First-principles data

Calculations on BaGa2Ge2O8 (P21/c) with r2SCANh (remark: of the electrons alone, at long wavelengths) yield a refractive index of 1.67 and a linear birefringence of 0.0205.

Calculations on (NH4)6Sb4(SO4)3F12 (P3) with BLYP (remark: it relaxed far from the starting structure; of the electrons alone, at long wavelengths) yield a refractive index of 1.56 and a linear birefringence of 0.0151.

When NaI (Fm-3m) is measured, the refractive index is 1.7745 (at 589 nm, 298 K). Calculations on NaI (Fm-3m) with PBE0 (remark: of the electrons alone, at long wavelengths) yield a refractive index of 1.77 and a linear birefringence of 0.000.

Measurements on Be2(BO3)(OH) (Pbca) find a refractive index of 1.59 (hambergite, at 589 nm, mean refractive index) and a size of the birefringence of 0.072 (hambergite, single crystal, at 589 nm). With RPBE, we obtain for hambergite (Be₂(BO₃)(OH)) (remark: of the electrons alone, at long wavelengths) a refractive index of 1.60 and a linear birefringence of 0.0818.

Calculations on BaTi5O11 (P21/c) with RPBE (remark: of the electrons alone, at long wavelengths) yield a refractive index of 2.38 and a linear birefringence of 0.0523.

In the lab, AlSb (F-43m) shows a refractive index of 3.2 (cubic, at 5000 nm). With revPBE+D3, we obtain for AlSb (aluminum antimonide) (remark: of the electrons alone, at long wavelengths) a refractive index of 3.35 and a linear birefringence of 0.000.

As measured, CdCr2Se4 (Fd-3m) has a refractive index of 3.02 (spinel, 298 K). With PBE+D3, we obtain for cadmium chromium selenide spinel (remark: D3 may have made this false; of the electrons alone, at long wavelengths) a refractive index of 3.55 and a linear birefringence of 0.000.

Calculations on NaBa₄Sb₃O₁₂ (Im3̄m) with BLYP (remark: of the electrons alone, at long wavelengths) yield a refractive index of 2.10 and a linear birefringence of 0.000.

As measured, LaPO4 (P21/c) has a refractive index of 1.787 (monazite, at 589 nm, middle principal value). With PBE+D3, we obtain for LaPO₄ (lanthanum phosphate) (P2₁/c) (remark: of the electrons alone, at long wavelengths) a refractive index of 1.89 and a linear birefringence of 0.0645.

Experiment gives K2CrO4 (Pnma) a refractive index of 1.722 (tarapacaite, α, orthorhombic, single crystal, at 589 nm). Calculations on K2CrO4 (Pnma) with revPBE+D3 (remark: of the electrons alone, at long wavelengths) yield a refractive index of 1.64 and a linear birefringence of 0.0164.

When Ca4GdO(BO3)3 (Cm) is measured, the size of the birefringence is 0.033 (single crystal, at 1064 nm). With BLYP, we obtain for Ca₄GdO(BO₃)₃ (GdCOB) (Cm) (remark: of the electrons alone, at long wavelengths) a refractive index of 1.78 and a linear birefringence of 0.0352.

As measured, ZnGeP2 (I-42d) has a refractive index of 3.09 (chalcopyrite) and a size of the birefringence of 0.039 (single crystal, positive uniaxial). With DFT (PBEsol), we obtain for chalcopyrite ZnGeP2 (I-42d) (remark: of the electrons alone, at long wavelengths) a refractive index of 3.51 and a linear birefringence of 0.0448.

In experiments on RbCl (Fm-3m), the refractive index is 1.5 (at 488 nm). Calculations on rocksalt rubidium chloride with PBE0 (remark: of the electrons alone, at long wavelengths) yield a refractive index of 1.48 and a linear birefringence of 0.000.

As measured, Mg2Ge (Fm-3m) has a refractive index of 3.73. With r2SCAN meta-GGA, we obtain for antifluorite Mg2Ge (Fm-3m) (on the r2SCAN+D4 structure) (remark: of the electrons alone, at long wavelengths) a refractive index of 3.59 and a linear birefringence of 0.000.

With r2SCAN meta-GGA, we obtain for perovskite barium zirconium sulfide (Pnma) (at the r2SCAN+D4 geometry) (remark: of the electrons alone, at long wavelengths) a refractive index of 2.87 and a linear birefringence of 0.0228.

Experiment gives CoO (Fm-3m) a refractive index of 2.33 (B1, at 589 nm). With r2SCAN+U with independent particles and r2SCAN+U's gap, at long wavelengths, we obtain for rocksalt cobalt(II) oxide (r2SCAN+U relaxed structure) a refractive index of 2.27 and a linear birefringence of 0.0253.

When GaAs (F-43m) is measured, the refractive index is 3.3 (zincblende, 300 K). With r2SCAN0, we obtain for GaAs (gallium arsenide) (remark: of the electrons alone, at long wavelengths) a refractive index of 3.15 and a linear birefringence of 0.000.

When KTaO3 (Pm-3m) is measured, the refractive index is 2.152 (single crystal, refractive index at 1539 nm). With r2SCAN with independent particles and r2SCAN's gap, at long wavelengths, we obtain for perovskite potassium tantalate (structure from r2SCAN relaxation) a refractive index of 2.21 and a linear birefringence of 0.000.

Calculations on ZrTe₃O₈ (Ia3̄) with r2SCANh (remark: of the electrons alone, at long wavelengths) yield a refractive index of 2.03 and a linear birefringence of 0.000.

Experimentally, LiGaO2 (Pna21) has a refractive index of 1.7351 (single crystal, at 580 nm, least principal value). With r2SCAN meta-GGA, we obtain for beta-lithium gallate (lattice parameters and atomic positions from r2SCAN+rVV10) (remark: of the electrons alone, at long wavelengths) a refractive index of 1.76 and a linear birefringence of 0.0314.

In experiments on SrTiO3 (Pm-3m), the refractive index is 2.41 (visible light). In experiments on SrTiO3 (phase not stated), the size of the birefringence is 0.0024 (single crystal, fully 18O-substituted, approximate low-temperature maximum, under 1.40 kV/cm along [110], rotating analyzer). Calculations on cubic perovskite strontium titanate with PBE0 (remark: of the electrons alone, at long wavelengths) yield a refractive index of 2.24 and a linear birefringence of 0.000.

Experiment gives Mg3(BO3)2 (Pnnm) a refractive index of 1.6527 (kotoite, single crystal, at 589 nm, least principal value, artificial crystal, prism). With HSE06 hybrid DFT, we obtain for kotoite-type magnesium orthoborate (remark: of the electrons alone, at long wavelengths) a refractive index of 1.64 and a linear birefringence of 0.0204.

Calculations on Ba2TbNbO6 (I4/m) with HSE06 hybrid DFT (remark: of the electrons alone, at long wavelengths) yield a refractive index of 2.06 and a linear birefringence of 0.0134.

Experiment gives RbTiO(AsO4) (Pna21) a refractive index of 1.8114 (single crystal, at 1064 nm, middle principal value, 293 K) and a size of the birefringence of 0.0782 (at 1064 nm). Calculations on RbTiO(AsO₄) (rubidium titanyl arsenate) (Pna2₁) with DFT (PBE) (remark: of the electrons alone, at long wavelengths) yield a refractive index of 1.95 and a linear birefringence of 0.100.